Compound	Symmetry	System	Theory	Remark	Result	observed
monoclinic TiMo<sub>2</sub>S<sub>8</sub>	C2/m, #12	-	HSE	-	calculated E<sub>gap</sub> 0.00 eV	-
monoclinic AuAgBr<sub>5</sub>	C2/m, #12	-	vdW-DF-cx	doubtful: it relaxed to a cell whose proportions differ from the given one's by over 8%	electronic density of states near the Fermi level (within about 0.2 eV) 0.511 states/eV per atom	-
gray As	R-3m	-2% uniaxial strain along [1-100]	r²SCAN+D3(BJ)	-	minimum optical phonon frequency ω<sub>min</sub> at the Γ point (imaginary modes negative) 189.5 cm-1	-
monoclinic ordered Sn<sub>0.5</sub>Ge<sub>0.125</sub>Si<sub>0.375</sub>	Cm, #8	-0.8% biaxial strain in the (001) plane	GGA-PBEsol	-	electronic density of states near the Fermi level (within about 0.2 eV) 0.059 states/eV per atom; energy relative to the unstrained structure 1.289 meV/atom; average of the two in-plane principal stresses (tension taken as positive) -0.868 GPa	-
K2SnBr6	I4/m	on the lattice of K2GeBr6	HSEsol	-	calculated min. direct gap 2.671 eV; median energy of optical transitions 8.966 eV	-
monoclinic CsBe<sub>2</sub>I<sub>5</sub>	C2, #5	-	AM05	doubtful	hole eff. mass (directional harmonic avg.) 0.919 m₀	-
PdO2F2	P-1	at 0.5 GPa	GW (G0W0 from r²SCAN)	-	calculated min. direct gap 2.655 eV	-
orthorhombic In<sub>3</sub>PAs<sub>2</sub>	Imm2, #44	-	PET-OMAD-S+D3(BJ) (machine-learned potential)	-	V/N 26.4 Å3/atom	-
monoclinic C<sub>20</sub>H<sub>8</sub>N<sub>2</sub>S<sub>4</sub>	P2<sub>1</sub>, #4	-	HSE06+D3(BJ)	-	V/N 11.9 Å3/atom	volume 12.16 Å³/atom (298 K, diffraction)
monoclinic Ag<sub>2</sub>HgSiSe<sub>2</sub>Te<sub>2</sub>	Cm, #8	Cm order with 58% unlike pairs	TM	doubtful: it includes the strain energy of another functional's geometry	formation energy -0.08 eV per atom	-
VRu5ZrN7	R3m	on the lattice of VTi5ZrN7	r²SCAN+rVV10	-	electronic density of states near the Fermi level (within about 0.4 eV) 0.527 states/eV per atom; electron spin polarization in an energy window around E<sub>F</sub> -0.90 %; largest single-site spin moment (m<sub>max</sub>) 1.052 μ_B	-
Sc4FePd	P4/mmm	on the lattice of Sc4FeCo	PBEsol+SOC	-	electronic density of states near the Fermi level (within about 0.2 eV) 0.876 states/eV per atom	-